DFT results

## Kr (No. 229)
rVV10 results
theoretical electronic band gap: 6.7 eV
measured: Kr (solid): band gap = 11.6 eV (ionization to conduction band bottom)

## YFe2Ge2 (I4/mmm)
DFT-HSE06 results
theoretical electronic band gap: 0.0 eV
measured: band gap = 0 eV (a metal, no gap)

## CaZn3O4 (No. 1), 42% unlike-species pairs, P1 ordering
vdW-DF results
remark: doubtful: a label or description may not fit the structure that was computed
theoretical electronic band gap: 1.6 eV

## Nb3SnC (No. 63), +1% equibiaxial strain in (100)
DFT-r2SCAN results
theoretical electronic band gap: 0.0 eV

## TaNbS4 (No. 164), -2% equibiaxial strain in (0001)
HSE12s results
theoretical electronic band gap: 0.0 eV

## MnNiGa (P63/mmc)
DFT (LDA) results
theoretical electronic band gap: 0.0 eV

## cubic antiperovskite Ba3SnO, (110)-plane biaxial strain: +3.6%, cell clamped out of plane
rSCAN results
theoretical electronic band gap: 0.0 eV

## TaW3SSe7 (P3m1), -0.5% uniaxial strain along [11-20]
rev-vdW-DF2 results
theoretical electronic band gap: 0.0 eV